Task: estimate the HSE06 result for As2 Ga3 In1 Sb2 (space group Amm2).
Answer: formation energy per atom -0.29 eV/atom

Task: estimate the PBEsol result for ordered Sn0.25Si0.125Ge0.625 (space group Cm).
Answer: formation energy per atom 0.04 eV/atom

Task: estimate the PBEsol+U result for EuIrCuZn (space group R3m).
Answer: V/N 20.1 Å³/atom

Q: What does r2SCAN give for Mo1 P4 Ta2 W1 (space group P3m1)?
A: The V/N is 15.1 Å³/atom.

Task: estimate the DSH result for ZrO2 (space group Pca21).
Answer: computed minimum direct band gap 6.626 eV
In experiments on ZrO2 (monoclinic, P21/c), the smallest direct gap is 5.3 eV (electron energy loss spectroscopy).

Q: What does PBEsol give for ordered Hf2In0.5Ga0.5 (space group C2/m)?
A: The formation energy per atom is -0.26 eV/atom.

Q: What does r2SCAN give for Cu2Hg2Sc2TeS5 (space group P1)?
A: The minimum optical phonon frequency ω_min at the Γ point (imaginary modes negative) is 27.73 cm-1.

Task: estimate the PBEsol+SOC result for Ga1 La1 Y1 Zn1 (space group F-43m) (keeping the LaYGaAl lattice).
Answer: DOS within ~0.2 eV of E_F 0.901 states/eV per atom and Fermi-surface average of v_F 2.627 10⁵ m/s

Q: What does PBEsol+D3 give for Mg7Ga (space group Fm-3m)?
A: The DOS within ~0.2 eV of E_F is 0.421 states/eV per atom.

Task: estimate the SevenNet-0 (machine-learned potential) result for Ca2 I1 In1 O6 (space group R3).
Answer: formation energy per atom -1.63 eV/atom

Q: What does HISS+SOC give for MgInAlTe4 (space group I-4)?
A: The computed electronic band gap is 2.35 eV.

Task: estimate the HSE06 result for MnP-type PdGe (space group Pnma).
Answer: formation energy per atom -0.57 eV/atom